First-principles data

With HSE, we obtain for TlRhTiMg (F-43m, no. 216) a calculated electronic band gap of 0.73 eV.
In experiments on ZnMgO2 (alloy, P63mc), the band gap is 4.5 eV (film). With HSE, we obtain for ZnMgO2 (Cmmm, no. 65) (+1.5% equibiaxial strain in (001)) a calculated electronic band gap of 3.70 eV.
Calculations on GaCd2CuTe4 (I-4, no. 82) with OFR2 yield a conduction-band effective mass of 0.06 m_e.
Experiment gives unstrained ZnO (P63mc) a band gap of 3.4 eV. Calculations on wurtzite ZnO (P63mc) (+1% uniaxial strain along [1-100]) with HISS yield a calculated electronic band gap of 3.46 eV.
Calculations on B2AsN (P-4m2, no. 115) (+1.5% equibiaxial strain in (001)) with r²SCAN yield a calculated smallest direct gap of 0.212 eV.
With HSE, we obtain for SiSn (C2/c, no. 15) a mean nearest-neighbour (NN) distance of tin for a coordination number of 4 of 2.705 Å.
With r²SCAN, we obtain for Zn2Li2Ca (I4/mmm, no. 139) (at the lattice parameters of CaCu2Zn2) a calculated electronic band gap of 0.00 eV.
Calculations on Ca4Pd4ZnAg (C2/m) with PET-OMAD-S (machine-learned potential) yield a volume per atom of 20.9 Å^3/atom.
With HSE, we obtain for AgCu3Nb2 (P-6m2, no. 187) a near-Fermi-level density of states (DOS, window half-width ≈ 0.4 eV) of 0.309 states/eV per atom, a Γ-point frequency of the computational cell's topmost phonon branch of 262.7 1/cm and an excess enthalpy over a mechanical mixture of P6/mmm NbCu2 and P6/mmm NbAg2 of 32.44 meV/atom.
Calculations on Ti3Mo2WGe2Si (Amm2) with MACE-MPA-0 (machine-learned potential) yield an isotropic shear modulus μ (Hill approximation) of 88.53 GPa, an E_Hill of 230.0 GPa, a Γ-point frequency of the computational cell's topmost phonon branch of 478.1 1/cm, an excess enthalpy over a mechanical mixture of P-62m Ti3Mo3Ge2Si and P-62m Ti3W3Ge2Si of -1.024 meV/atom, a VRH Poisson's ratio of 0.299 and an aggregate compressional wave velocity VP of 6.133 km s⁻¹.
With r²SCAN, we obtain for Na2ScInCl6 (R3) (on the lattice of Na2ScInBr6) a calculated electronic band gap of 3.52 eV.
In experiments on unstrained InSb (F-43m), the volume is 34.12 Å³/atom (diffraction). Calculations on InSb (Cmcm) (+1.2% biaxial strain in the (010) plane) with r²SCAN yield a volume per atom of 29.2 Å^3/atom.